Computed values

Q: What does GGA-PBEsol give for In2Ga3P5 (R3m)?
A: The atomic volume is 22.2 Å3/atom.

Q: What does GGA-PBE give for CrCoNi2B4 (Pm) (+0.75% biaxial strain in the (001) plane)?
A: The atomic volume is 8.1 Å3/atom.

Task: estimate the PBE+D3 result for In3Al2As4P (R3m).
Answer: atomic volume 26.0 Å3/atom

Task: estimate the SevenNet-l3i5 (machine-learned potential) result for w-aluminium nitride (-0.75% biaxial strain parallel to (0001)).
Answer: atomic volume 10.5 Å3/atom
As measured, unstrained AlN (P63mc) has a volume of 10.43 Å³/atom (diffraction).

Q: What does PET-OMat-S (machine-learned potential) give for Cs2AgAsCl6 (P4/mmm, No. 123) (at a pressure of 6 GPa)?
A: The atomic volume is 25.3 Å3/atom.

Task: estimate the MACE-MPA-0 (machine-learned potential) result for RhCu3Al8 (C2, No. 5) (+1.2% biaxial strain parallel to (001)).
Answer: atomic volume 15.2 Å3/atom

Q: What does SevenNet-l3i5 (machine-learned potential) give for copper thiogallate (R-3m, No. 166) (-3% biaxial strain parallel to (0001))?
A: The atomic volume is 15.4 Å3/atom.
As measured, unstrained CuGaS2 (I-42d) has a volume of 18.72 Å³/atom (diffraction).

Q: What does GGA-PBEsol give for Sc3AlN4 (P-43m, No. 215) (-1.5% uniaxial deformation along [110])?
A: The atomic volume is 13.2 Å3/atom.

Q: What does GGA-PBEsol give for HfZr2TiO8 (C222) (C222 order with 50% unlike pairs)?
A: The atomic volume is 13.4 Å3/atom.

Q: What does PET-OMat-S (machine-learned potential) give for MoCrC2 (P63/mmc) (+0.5% biaxial strain in the (0001) plane)?
A: The atomic volume is 9.4 Å3/atom.

Task: estimate the SevenNet-l3i5 (machine-learned potential) result for tetragonal YOF (P4/nmm).
Answer: atomic volume 13.8 Å3/atom
Experiment gives YOF (R-3m) a volume of 13.10 Å³/atom (diffraction).

Task: estimate the MACE-MPA-0 (machine-learned potential) result for ZrTiSi4 (Amm2, No. 38) (-2.4% biaxial strain parallel to (100)).
Answer: atomic volume 15.0 Å3/atom

Q: What does MACE-MPA-0+D3(BJ) (machine-learned potential) give for TlSbO2 (P4mm)?
A: The atomic volume is 19.7 Å3/atom.

Task: estimate the GGA-PBE result for CaHfO2Se (Amm2) (at 10 GPa).
Answer: atomic volume 16.7 Å3/atom

Q: What does GGA-PBEsol give for BaSrZr2O6 (Fm-3m)?
A: The atomic volume is 14.4 Å3/atom.

Task: estimate the MACE-MPA-0 (machine-learned potential) result for WMoO6 (Amm2, No. 38).
Answer: atomic volume 14.7 Å3/atom

Q: What does PBE+D3 give for Ga4Te3S (P3m1) (-1% biaxial strain in the (0001) plane)?
A: The atomic volume is 28.4 Å3/atom.

Q: What does PET-OMat-S (machine-learned potential) give for L12 Pt3Al (-0.8% biaxial strain parallel to (001))?
A: The atomic volume is 14.9 Å3/atom.

Task: estimate the GGA-PBE result for titanium(IV) oxide (Pnma, No. 62).
Answer: atomic volume 17.0 Å3/atom
When TiO2 (P42/mnm) is measured, the volume is 10.39 Å³/atom (300 K, diffraction).

Task: estimate the GGA-PBEsol result for cubic germanium(II) telluride.
Answer: atomic volume 25.8 Å3/atom
In the lab, it shows a volume of 27.27 Å³/atom (diffraction).

Task: estimate the LDA result for MoVS4 (P-6m2, No. 187) (at a pressure of 1.5 GPa) (remark: doubtful).
Answer: atomic volume 15.9 Å3/atom

Task: estimate the GGA-PBEsol result for In2GaPAs2 (P3m1, No. 156).
Answer: atomic volume 25.4 Å3/atom

Q: What does GGA-PBEsol give for NaSbP2 (Fd-3m)?
A: The atomic volume is 47.5 Å3/atom.

Q: What does SevenNet-0 (machine-learned potential) give for H2NbSbO6 (R-3, No. 148)?
A: The atomic volume is 9.2 Å3/atom.